First-principles data

AlBAs2 in P-4m2, -1% biaxial strain in the (001) plane by r²SCAN → unit-cell edge length a 3.623 angstrom, lattice parameter c 5.450 angstrom, D_calc 4.355 g/cm3, mean NN distance 2.211 angstrom, distance from boron to the closest atom in its first coordination shell 2.150 angstrom, longest B–X distance (X = first-shell neighbor) 2.150 angstrom
LiAgS in Pmn21 by r²SCAN → unit-cell edge length a 4.037 angstrom, b-axis length 6.074 angstrom, lattice parameter c 4.348 angstrom, D_calc 4.574 g/cm3, mean NN distance 2.458 angstrom, average distance d_avg from S to the 7 nearest atoms 2.507 angstrom
TiCdCu2S4 in I-42m by r²SCAN → unit-cell edge length a 5.504 angstrom, lattice parameter c 10.60 angstrom, D_calc 4.297 g/cm3, mean NN distance 2.325 angstrom, distance from titanium to the closest atom in its first coordination shell 2.291 angstrom, longest Ti–X distance (X = first-shell neighbor) 2.291 angstrom
hexagonal diamond Sn in P63/mmc by r²SCAN → unit-cell edge length a 4.630 angstrom, lattice parameter c 7.626 angstrom, D_calc 5.570 g/cm3, mean NN distance 2.840 angstrom, distance from tin to the closest atom in its first coordination shell 2.840 angstrom, longest Sn–X distance (X = first-shell neighbor) 2.854 angstrom [experiment: Sn (white tin (tetragonal), I41/amd): density 7.31 g/cm³]
GaInScN3 in P3m1 by r²SCAN → unit-cell edge length a 3.177 angstrom, lattice parameter c 7.679 angstrom, D_calc 6.715 g/cm3, mean NN distance 2.215 angstrom, distance from gallium to the closest atom in its first coordination shell 2.174 angstrom, longest Ga–X distance (X = first-shell neighbor) 2.181 angstrom
Ag2NaKC4N4 in P2/m, at 8 GPa by GGA-PBEsol → unit-cell edge length a 6.113 angstrom, b-axis length 3.232 angstrom, lattice parameter c 8.496 angstrom, D_calc 3.804 g/cm3, mean NN distance 1.520 angstrom, distance from silver to the closest atom in its first coordination shell 2.004 angstrom
ZrSr6O8 in Fm-3m, at 8 GPa by r²SCAN → unit-cell edge length a 9.918 angstrom, D_calc 5.071 g/cm3, mean NN distance 2.312 angstrom, distance from oxygen to the closest atom in its first coordination shell 2.120 angstrom, longest O–X distance (X = first-shell neighbor) 2.480 angstrom, volume strain εV -7.045 %
MnSr2O3 in Immm by r²SCAN → unit-cell edge length a 3.577 angstrom, b-axis length 3.894 angstrom, lattice parameter c 12.69 angstrom, D_calc 5.229 g/cm3, mean NN distance 2.140 angstrom, distance from oxygen to the closest atom in its first coordination shell 1.947 angstrom
B2 AlCo in Pm-3m by r²SCAN → unit-cell edge length a 2.823 angstrom, D_calc 6.340 g/cm3, mean NN distance 2.445 angstrom, distance from cobalt to the closest atom in its first coordination shell 2.445 angstrom, longest Co–X distance (X = first-shell neighbor) 2.445 angstrom [experiment: a = 2.86 Å, density 6.14 g/cm³ (B2, from lattice parameters)]
BeHgZn2S4 in R3m, -0.75% uniaxial strain along [1-100] by r²SCAN → unit-cell edge length a 3.766 angstrom, lattice parameter c 38.10 angstrom, D_calc 4.964 g/cm3, mean NN distance 2.263 angstrom, distance from sulfur to the closest atom in its first coordination shell 2.078 angstrom, longest S–X distance (X = first-shell neighbor) 2.529 angstrom
PtGe2 in Pnnm by r²SCAN → unit-cell edge length a 5.768 angstrom, b-axis length 6.231 angstrom, lattice parameter c 2.954 angstrom, D_calc 10.65 g/cm3, mean NN distance 2.505 angstrom [experiment: a = 5.779, b = 6.197, c = 2.914 Å (diffraction, on the paper's own axes)]
GaSnAgF6 in P312 by r²SCAN → unit-cell edge length a 5.696 angstrom, lattice parameter c 4.835 angstrom, D_calc 5.015 g/cm3, mean NN distance 2.019 angstrom, distance from gallium to the closest atom in its first coordination shell 1.906 angstrom, longest Ga–X distance (X = first-shell neighbor) 1.906 angstrom
GaZnSc2 in P4/mmm by r²SCAN → unit-cell edge length a 4.711 angstrom, lattice parameter c 3.331 angstrom, D_calc 5.053 g/cm3, mean NN distance 2.885 angstrom
B4AlSb3As2 in Imm2, +0.75% uniaxial strain along [001] by r²SCAN → unit-cell edge length a 3.658 angstrom, b-axis length 18.95 angstrom, lattice parameter c 5.240 angstrom, D_calc 5.352 g/cm3, mean NN distance 2.206 angstrom, distance from arsenic to the closest atom in its first coordination shell 2.097 angstrom
KCaCO3F in P-6m2 by HSE → unit-cell edge length a 5.119 angstrom, lattice parameter c 4.481 angstrom, D_calc 2.583 g/cm3, mean NN distance 1.773 angstrom [experiment: a = 5.097, c = 4.455 Å (293 K, diffraction)]
inverse perovskite InSc3N, -2% uniaxial strain along [111] by r²SCAN → unit-cell edge length a 4.436 angstrom, D_calc 5.017 g/cm3, mean NN distance 2.397 angstrom, distance from scandium to the closest atom in its first coordination shell 2.218 angstrom, longest Sc–X distance (X = first-shell neighbor) 2.218 angstrom, ⟨ε⊥⟩ 0.377 % [experiment: unstrained InSc3N (Pm-3m): a = 4.45 Å (powder)]
AlMo2W in Ama2 by r²SCAN → unit-cell edge length a 4.932 angstrom, b-axis length 7.023 angstrom, lattice parameter c 7.023 angstrom, D_calc 11.00 g/cm3, mean NN distance 2.546 angstrom
Be2SeTe in P-4m2 by r²SCAN → unit-cell edge length a 3.833 angstrom, lattice parameter c 5.406 angstrom, D_calc 4.695 g/cm3, mean NN distance 2.315 angstrom, average distance d_avg from Be to the 4 nearest atoms 2.347 angstrom
CaPS3 in R-3 by HSE06+D3 → unit-cell edge length a 6.501 angstrom, lattice parameter c 19.89 angstrom, D_calc 2.289 g/cm3, mean NN distance 2.184 angstrom, average distance d_avg from P to the 4 nearest atoms 2.065 angstrom
chalcopyrite AlGaP2, +3% biaxial strain in the (001) plane by r²SCAN → unit-cell edge length a 5.625 angstrom, lattice parameter c 10.62 angstrom, D_calc 3.137 g/cm3, mean NN distance 2.391 angstrom, distance from aluminum to the closest atom in its first coordination shell 2.391 angstrom, longest Al–X distance (X = first-shell neighbor) 2.391 angstrom
chalcopyrite ZnSiAs2 in I-42d by r²SCAN → unit-cell edge length a 5.606 angstrom, lattice parameter c 10.93 angstrom, D_calc 4.706 g/cm3, mean NN distance 2.387 angstrom [experiment: a = 5.61, c = 10.88 Å (chalcopyrite, 298 K), density 4.69 g/cm³ (298 K, pycnometry)]
rock-salt SrS in Fm-3m by GGA-PBEsol → unit-cell edge length a 5.977 angstrom, D_calc 3.724 g/cm3, mean NN distance 2.988 angstrom, average distance d_avg from Sr to the 6 nearest atoms 2.988 angstrom [experiment: a = 6.02 Å (298 K), density 3.67 g/cm³ (cubic, theoretical density)]
BiZn4CsAs2 in P4/mmm, -2% uniaxial strain along [001] by r²SCAN → unit-cell edge length a 4.284 angstrom, lattice parameter c 10.93 angstrom, D_calc 6.233 g/cm3, mean NN distance 2.717 angstrom, distance from arsenic to the closest atom in its first coordination shell 2.518 angstrom, longest As–X distance (X = first-shell neighbor) 2.518 angstrom
AgMgCa2 in Cmmm by GGA-PBEsol → unit-cell edge length a 5.229 angstrom, b-axis length 5.216 angstrom, lattice parameter c 7.932 angstrom, D_calc 3.260 g/cm3, mean NN distance 3.216 angstrom, average distance d_avg from Ag to the 8 nearest atoms 3.154 angstrom